{"formula": "BeZnS2", "sg": "P-4m2", "case": "+3% uniaxial strain along [001], other dimensions held", "xc": "DD-r²SCANH", "computed Eg^dir [eV]": 4.806}
{"formula": "NaZnIrH6", "sg": "F-43m", "xc": "LDA", "orientationally averaged electronic relative permittivity εr,∞": 5.784, "long-wavelength index of refraction (isotropic average)": 2.405, "birefringence Δn (ne − no)": 0.000}
{"formula": "CsCl-type RuAl", "measured": "volume 13.39 Å³/atom (diffraction)", "xc": "vdW-DF3-opt1", "V/N [A^3/atom]": 13}
{"formula": "La3In2", "sg": "Immm", "case": "-2.4% equibiaxial strain in (010)", "xc": "rMS-RPBEl", "average DOS within approximately ±0.2 eV of the Fermi level [states/eV per atom]": 0.812}